formula, space group, system, theory, result, lab value
I2Sr, Pnma, -, r²SCAN+rVV10, net magnetization 0.00 μB/atom, -
Ca2ZnGe, Amm2, -, DFT-r2SCAN, net magnetization 0.00 μB/atom, -
VP2O7, C2, -, r²SCAN+U, max. atomic moment 0.82 μ_B; μ_0M_s 0.10 T; energy by which FM order is favored over the best competing order 1 meV per magnetic atom, -
Ge2NpPt2, P21/c, temperature: 1200, "PET-OMat, by classical dynamics", mean linear thermal expansion coefficient from 300 to 1200 K by molecular dynamics with a universal interatomic potential 16.0 10⁻⁶/K, -
CsHgOF, Cmc21, -, DFT-HSE06, cell volume per atom 29.3 Å³ per atom, -
O3SbTl, Fd-3m, -, r²SCAN+rVV10, calculated density 8.41 g/cm3; formation energy with respect to competing phases 49 meV/atom; cohesive energy Ec 4.12 eV atom⁻¹, -
AuBeLu, P63/mmc, -, DFT-r2SCAN, shear modulus G 31 GPa; Young's modulus 85 GPa, -
N3SmZn3, P3m1, -, DFT-r2SCAN, formation energy from the elements -0.48 eV atom⁻¹, -
RbLuSe2, R-3m, -, r²SCAN+rVV10, calculated density 6.01 g/cm3; formation energy with respect to competing phases -187 meV/atom; cohesive energy Ec 4.68 eV atom⁻¹, -
Cl9Cu2Mo2Na, P-6, -, DFT-r2SCAN, max. atomic moment 1.35 μ_B; μ_0M_s 0.14 T, -
BiCaCl2, R-3m, -, DFT-HSE06, calculated band gap Eg 1.08 eV, -
CrK2Te2, C2/m, -, r²SCAN+rVV10, max. atomic moment 3.67 μ_B; μ_0M_s 0.26 T; energy by which FM order is favored over the best competing order 7 meV per magnetic atom, -
CdLaPt4, F-43m, -, the RPA on formation and cohesion (on PBEsol's orbitals), E_f (RPA) -0.85 eV atom⁻¹, -
layered FeLiO2, R-3m, -, DFT-HSE06, formation energy from the elements -1.90 eV atom⁻¹, "FeLiO2 (alloy, Fm-3m): formation enthalpy = -750.7 kJ/mol, or -1.945 eV/atom (solution calorimetry)"
BaCl6Pb2, P3, -, G0W0 with the Bethe-Salpeter equation (from r²SCAN), calculated Eg^opt (G0W0+BSE) 5.01 eV; lowest G₀W₀-BSE excitation energy at Q = 0 5.01 eV; calculated Eb of the optical-gap exciton 0.54 eV, -
As2BaOTi2, P4/mmm, -, DFT-r2SCAN, max. atomic moment 0.43 μ_B; μ_0M_s 0.00 T; abs(P(EF)) 0.0 %, -
TaZn3, Pm-3m, -, DFT-r2SCAN, shear modulus G 83 GPa; Young's modulus 210 GPa, -
CoFe2Mn, P4/mmm, -, DFT-r2SCAN, max. atomic moment 3.34 μ_B; μ_0M_s 0.00 T; abs(P(EF)) 0.0 %; energy by which FM order is favored over the best competing order -14 meV per magnetic atom, -
ZrTaRu2, Fm-3m, no spin, DFT-PBE, bulk modulus K 216 GPa, -
O4TaTl3, P21, -, DFT-HSE06, calculated band gap Eg 3.81 eV, -
B4Ca2Ir3Pt3, P6/mmm, -, DFT-r2SCAN, calculated density 13.01 g/cm3; cohesive energy Ec 6.22 eV atom⁻¹; DOS(EF) 0.30 per eV per atom, -
CoIn3Ni2, Cmmm, -, DFT-r2SCAN, formation energy from the elements -0.10 eV atom⁻¹, -
AgBr2Cs, Cmcm, -, DFT-r2SCAN, formation energy from the elements -1.26 eV atom⁻¹, -
GeLi2O4Zn, Pc, -, DFT-HSE06, cell volume per atom 10.9 Å³ per atom, -